r2SCAN meta-GGA gives Mg2Zn3O5 in I-4m2 (+1.5% uniaxial strain along [001]) a calculated bandgap energy of 1.87 eV. Measurements on Zn0.6Mg0.4O (alloy, wurtzite, P63mc) find an optical gap of 4.35 eV (film, 298 K, approximate, excitonic absorption edge, barrier layers, optical transmittance).
DFT (PBEsol) predicts that PtSn4-type IrSn4 (-0.75% biaxial strain parallel to (001)) has an average in-plane stress (tensile positive) of -1.233 GPa.
DFT-LDA gives chalcopyrite MgSiAs2 a calculated bandgap energy of 1.13 eV. In experiments on it, the optical gap is 1.83 eV (at an unstated temperature).
DFT (PBE) predicts that chalcopyrite CuGaSe2 in I-42d (+3% biaxial strain in the (001) plane) has an E(ε) − E(0) of 9.230 meV atom⁻¹ and an average in-plane stress (tensile positive) of 2.123 GPa.
PET-MAD-S 1.6 (machine-learned potential) predicts that TiWO5 in I4mm has a lowest zone-centre optic mode frequency (negative when imaginary) of -182.5 cm-1.
r2SCAN meta-GGA gives quartz (SiO2) in P3221 (under 1.5 GPa pressure) a lowest zone-centre optic mode frequency (negative when imaginary) of 137.3 cm-1, a mean electronic dielectric constant ε∞ of 2.423, a direction-averaged n(0) of 1.557 and a signed birefringence (nε − nω) of 0.010. Experiment gives SiO2 (quartz, P3121) at ambient pressure a refractive index of 1.553 (at 589.3 nm, 293 K) and a size of the birefringence of 0.009 (amethyst quartz). Experiment gives SiO2 (α-quartz, P3121) at ambient pressure an electronic permittivity of 2.4.
r2SCAN meta-GGA gives ordered LiTa0.5Nb0.5O3 in R-3 a bulk modulus K of 154 GPa.
r2SCAN+rVV10 predicts that alpha-AuO2F6 (remark: doubtful: the average over energy may be far from the value at the Fermi level itself, and can even change the other way) has a N(E) within ~0.2 eV of EF of 0.719 states/eV per atom.
DFT (PBE) gives CuAlCr4S8 in F-43m ((111) in-plane biaxial strain of +1%, no out-of-plane cell relaxation) a nearest-neighbor distance averaged over all atoms of 2.336 Å, a minimum distance from S to its nearest neighbors of 2.304 Å and a longest S–X distance (X = first-shell neighbor) of 2.472 Å.
HSE06+D3(BJ) gives ordered Mg0.5Zn0.5SiO3 in C2/c a calculated minimum direct band gap of 6.182 eV.
PET-MAD-S 1.6+D3(BJ) (machine-learned potential) predicts that WSSe in Pm (-2.4% biaxial strain parallel to (001)) has a volume per atom of 18.6 Å^3/atom.
DFT (PBE) predicts that h-BN-type MgO (+1.5% axial strain in the [0001] direction) (remark: without LO-TO splitting) has a highest-frequency Γ mode without LO–TO splitting of 508 cm-1. When unstrained MgO (rocksalt, Fm-3m) is measured, the highest zone-centre phonon is 396 cm⁻¹ (single crystal, 300 K, infrared spectroscopic ellipsometry).
MACE-MPA-0 (machine-learned potential) predicts that Pb4SnTe5 in C2/m (remark: without LO-TO splitting) has a highest-frequency Γ mode without LO–TO splitting of 107 cm-1.
r2SCAN+rVV10 gives ferroelectric orthorhombic ZrO2 (-0.8% axial strain in the [001] direction) a calculated bandgap energy of 4.40 eV. In the lab, unstrained ZrO2 (phase not stated) shows a band gap of 5.8 eV (indirect).
PBE+U predicts that LiTi2VF11 in C2/m has a lattice parameter a of 8.683 Å, a b of 6.501 Å, a c lattice constant of 7.535 Å and an angle between the a and c axes of the conventional cell of 116.5 degrees.
DFT (PBE) predicts that Mg3Hg3Se5S in Cm (+1% biaxial strain parallel to (001)) (remark: doubtful: the gap is so narrow that the bands may be inverted) has an average electron effective mass of 0.04 m₀.